{"compound": "ScMnNiPt", "space_group": "F-43m", "system": "on the lattice of ScMnRhPt", "method": "HISS", "calculated band gap [eV]": 0.00}
{"compound": "BeCd₂S₃", "space_group": "Cmc2₁", "method": "PBEsol", "lowest optical phonon at the zone centre (negative if imaginary) [cm⁻¹]": 53.01, "mean electronic relative permittivity": 6.038, "long-wavelength refractive index (mean over directions)": 2.457}
{"compound": "LaNiSiN", "space_group": "P4/nmm", "method": "r2SCAN", "energy of formation [eV per atom]": -1.20}
{"compound": "In₂GaAlP₄", "space_group": "Pm", "system": "uniaxial [010] strain of -3%", "method": "LDA", "volume [Å³ per atom]": 22.0}
{"compound": "Sn2OF2", "space_group": "C2/m", "method": "r2SCAN+rVV10", "lowest optical phonon at the zone centre (negative if imaginary) [cm⁻¹]": 44.26}
{"compound": "Na₂AgTlCl₆", "space_group": "R3", "method": "r2SCAN+SOC", "energy of formation [eV per atom]": -1.32}
{"compound": "Sc3CuIn2Al3", "space_group": "P-62m", "method": "LDA+SOC", "density of states within about 0.2 eV of the Fermi level [states/eV per atom]": 0.534}
{"compound": "NaIrTe₂", "space_group": "P3̄m1", "method": "PBEsol", "elastic Debye temperature [K]": 212.0}
{"compound": "MgY2SnO6", "space_group": "R-3", "method": "PBEsol", "elastic Debye temperature [K]": 482.4}
{"compound": "LaLu₂F₃At₆", "space_group": "Cm", "method": "PET-MAD-S 1.6+D3(BJ) (machine-learned potential)", "bulk modulus [GPa]": 29}
{"compound": "HfPdIn", "space_group": "P63/mmc", "method": "PBEsol", "bulk modulus [GPa]": 137}
{"compound": "AgBiO2", "space_group": "C2/m", "method": "HSE06", "mean distance from Ag to its 2 nearest neighbours [Å]": 2.064}
{"compound": "ordered Sr₂As₀.₅P₀.₅", "space_group": "Cmcm", "method": "r2SCAN", "density [g/cm³]": 3.947, "mean distance to the nearest neighbour [Å]": 3.143, "lattice constant a [Å]": 6.782, "lattice constant b [Å]": 16.69, "lattice constant c [Å]": 6.785, "mean distance from the P site to its 9 nearest neighbours [Å]": 3.342}
{"compound": "NaCu2VSe4", "space_group": "P-42m", "method": "BLYP", "volume [Å³ per atom]": 30.6}
{"compound": "Cs₂NaInCl₆", "space_group": "Fm3̄m", "system": "cell parameters taken from Cs₂AgInCl₆", "measured": "unstrained Cs2NaInCl6 (Fm-3m): highest zone-centre phonon = 294.6 cm⁻¹ (single crystal, Raman spectroscopy)", "method": "r2SCAN", "remark": "without LO-TO splitting", "top optical phonon [cm⁻¹]": 293}
{"compound": "MgCa2S3", "space_group": "Immm", "method": "MACE-MPA-0 (machine-learned potential)", "bulk modulus [GPa]": 60}
{"compound": "cubic antiperovskite Ca₃NBi", "measured": "volume = 23.36 Å³/atom (diffraction)", "method": "PET-OMAD-S (machine-learned potential)", "volume [Å³ per atom]": 22.7}
{"compound": "LiCaCoH₆", "space_group": "F4̄3m", "system": "+2% biaxial strain parallel to (110), zero out-of-plane strain", "method": "r2SCAN", "mean distance to the nearest neighbour [Å]": 1.718, "shortest distance from Ca to its first shell of neighbours [Å]": 2.396, "longest distance from Ca to its first shell of neighbours [Å]": 2.440}
{"compound": "YRu", "space_group": "Pm3̄m", "method": "OFR2", "density of states within about 0.2 eV of the Fermi level [states/eV per atom]": 0.826, "mean Fermi velocity [10⁵ m/s]": 5.798, "Drude plasma energy (mean over directions) [eV]": 7.008, "resistivity times mean free path, ρλ (mean over directions) [10⁻¹⁶ Ω m²]": 7.697}
{"compound": "Ag₂ScF₅", "space_group": "Immm", "method": "r2SCAN", "static permittivity": 9.1}
{"compound": "YNbGa", "space_group": "P4/nmm", "method": "r2SCAN", "resistivity at 300 K [μΩ cm]": 26.8}
{"compound": "C54 RuAl₂", "measured": "band gap = 0.3 eV (polycrystal, 95% dense, Arrhenius fit of resistivity above 500 K)", "method": "evGW0@r2SCAN", "calculated band gap [eV]": 1.07}
{"compound": "ZrAu₅P", "space_group": "P4/mmm", "method": "HSE06", "calculated band gap [eV]": 0.00}
{"compound": "zinc-blende CaO", "measured": "CaO (Fm-3m): band gap = 7.0 eV", "method": "HSEsol", "calculated band gap [eV]": 4.60}
{"compound": "CaIn₂S₃O", "space_group": "Cm", "method": "SevenNet-l3i5 (machine-learned potential)", "remark": "without LO-TO splitting", "top optical phonon [cm⁻¹]": 417}
{"compound": "PtTiNb₂S₈", "space_group": "P3m1", "system": "ε_biax = -1.2% in the (0001) plane", "method": "GFN1-xTB (tight binding)", "remark": "doubtful: it relaxed to a cell whose proportions differ from the given one's by over 8%", "density of states within about 0.4 eV of the Fermi level [states/eV per atom]": 0.983, "energy relative to the unstrained cell [meV/atom]": 1.257, "mean in-plane stress, positive in tension [GPa]": -1.200}
{"compound": "TiPtZnIn", "space_group": "F4̄3m", "method": "PBEsol", "remark": "doubtful: the average over energy may be far from the value at the Fermi level itself, and can even change the other way", "density of states within about 0.2 eV of the Fermi level [states/eV per atom]": 0.582}
{"compound": "InGa₃N₃As", "space_group": "Cm", "method": "PBEsol", "bulk modulus [GPa]": 121}
{"compound": "TaWN", "space_group": "P31m", "method": "HSE06", "remark": "doubtful: it includes the strain energy of another functional's geometry", "energy of formation [eV per atom]": -0.53}
{"compound": "cubic perovskite SrFeO3", "space_group": "Pm-3m", "system": "+3% uniaxial strain along [001]", "method": "MACE-MPA-0 (machine-learned potential)", "lowest optical phonon at the zone centre (negative if imaginary) [cm⁻¹]": 117.2}
{"compound": "Ta₃W₂Ru", "space_group": "P4/mmm", "method": "SevenNet-l3i5 (machine-learned potential)", "energy of formation [eV per atom]": -0.19}
{"compound": "Pb₄SSe₂Te", "space_group": "R3m", "system": "at 4 GPa", "method": "SevenNet-0 (machine-learned potential)", "remark": "without LO-TO splitting", "top optical phonon [cm⁻¹]": 198}